Ag₂Ni₂AsP in No. 99 / AM05 (remark: doubtful: it includes the strain energy of another functional's geometry) / energy of formation: -0.13 eV per atom
AlAsO₄ in No. 227 / HSE06+BSE / refractive index at 589 nm with excitons: 1.868 [observed: AlAsO4 (trigonal, P3121): refractive index 1.596 (at 589.6 nm)]
Mo3SSe3Te2 in P3m1 / r2SCAN / density of states within about 0.2 eV of the Fermi level: 0.308 states/eV per atom
Sn₂BiSbSe₅ in No. 160 / BEEF-vdW / volume: 31.0 Å³ per atom
Ta₃Pd₂ in No. 139 / PBEsol / lowest optical phonon at the zone centre (negative if imaginary): 102.2 cm⁻¹
MgLa₂Y in No. 99, (001)-plane biaxial strain: +0.8% / SCAN / volume: 32.6 Å³ per atom
Fe₅In in No. 164 / PBEsol / volume: 12.5 Å³ per atom
LiSnAs in P63mc / PBEsol+D3(BJ) (remark: doubtful: it includes the strain energy of another functional's geometry) / energy of formation: -0.23 eV per atom
Ta6Cr2FeCo3 in Immm / SevenNet-l3i5 (machine-learned potential) / lowest optical phonon at the zone centre (negative if imaginary): -69.40 cm⁻¹
LaPdInGa₂ in No. 119 / SevenNet-l3i5 (machine-learned potential) / volume: 21.4 Å³ per atom
HfTi2In3 in P-3m1 / r²SCAN+D3(BJ) / energy of formation: -0.11 eV per atom
cubic LaFeO3 in Pm-3m / r2SCAN (remark: without LO-TO splitting) / top optical phonon: 625 cm⁻¹ [observed: LaFeO3 (Pnma): highest zone-centre phonon 641.9 cm⁻¹ (powder, 80 K, Raman)]
MgTi₂Zr in No. 99 / PET-MAD-S 1.6 (machine-learned potential) / volume: 20.1 Å³ per atom
Pb₆CdSTe₆ in No. 160, (0001)-plane biaxial strain: +1.5% / HSE06 / volume: 32.8 Å³ per atom
quaternary Heusler MnCoNiSn in No. 216 / HISS / density of states within about 0.2 eV of the Fermi level: 0.170 states/eV per atom / spin polarisation near the Fermi level: 34.46 % / largest spin moment on one atom: 4.254 μB
In₃GaTeSeS₂ in No. 6 / PET-MAD-S 1.6 (machine-learned potential) / energy of formation: -0.57 eV per atom
Sc₂Pt₂Ni₂ZnIn in No. 115 / HISS / volume: 15.6 Å³ per atom
In₂Ga₂AsSbP₂ in No. 6, pressurized to 2 GPa / HSE06 / lattice constant a: 6.754 Å / lattice constant b: 4.129 Å / lattice constant c: 7.148 Å / density: 5.228 g/cm³ / mean distance to the nearest neighbour: 2.443 Å / shortest distance from Ga to its first shell of neighbours: 2.334 Å
LaFeSi₂ in No. 12 / r²SCAN+rVV10 / density of states within about 0.4 eV of the Fermi level: 0.726 states/eV per atom
Rh₂CuAl₃ in No. 65 / PET-OMat-S (machine-learned potential) / lowest optical phonon at the zone centre (negative if imaginary): 57.73 cm⁻¹
Nb₃VAu₃ in No. 187 / PET-OMat-S (machine-learned potential) (remark: not the ground state; doubtful: the cell and its end members may not have kept one structure) / energy of mixing from Nb4Au3 and V4Au3 in the P6/mmm structure: 37.54 meV/atom
Ga2Al3N5 in R3m, at 2 GPa / r2SCAN / change in volume: -0.957 %
WRu₂Ni in No. 123, +1% uniaxial strain parallel to [001] / WC / density of states within about 0.2 eV of the Fermi level: 0.614 states/eV per atom / mean Fermi velocity: 4.448 10⁵ m/s
LaAu₂ZnSn in No. 22 / PBEsol / lattice constant c: 12.07 Å / density: 10.87 g/cm³ / mean distance to the nearest neighbour: 2.815 Å / mean distance from Sn to its 4 nearest neighbours: 2.713 Å
LiZrPtIn in No. 216 / r2SCAN / lattice constant a: 6.508 Å / density: 9.835 g/cm³ / mean distance to the nearest neighbour: 2.818 Å / shortest distance from In to its first shell of neighbours: 2.818 Å / longest distance from In to its first shell of neighbours: 2.818 Å
RuNi2Ag in R-3m / PBEsol / density of states within about 0.2 eV of the Fermi level: 1.180 states/eV per atom / mean Fermi velocity: 3.096 10⁵ m/s / shear modulus (Hill average): 88.11 GPa / Young's modulus (Hill average): 231.6 GPa / elastic constant C11: 375.4 GPa / elastic constant C12: 150.8 GPa
Fe₂SnSi₃ in No. 107 / PET-OMat-S (machine-learned potential) / transverse speed of sound in a polycrystal: 3.560 km/s / elastic Debye temperature: 486.6 K
WAl₅ in No. 155, +2.4% uniaxial strain parallel to [1-100] / r2SCAN / mean transverse strain: -0.527 %
Al7P2As3Sb2 in R3m / r2SCAN / hole mass (harmonic mean over directions): 0.294 m_e
Ca₂Au₂PSb in No. 156, pressurized to 3 GPa / PBEsol / volume: 21.1 Å³ per atom
ZrCrAu₈ in No. 83 / r²SCAN+rVV10 (remark: doubtful) / spin polarisation near the Fermi level: 33.83 %
LaMnBiO₆ in No. 149 / PBEsol (remark: not the ground state) / bulk modulus: 136 GPa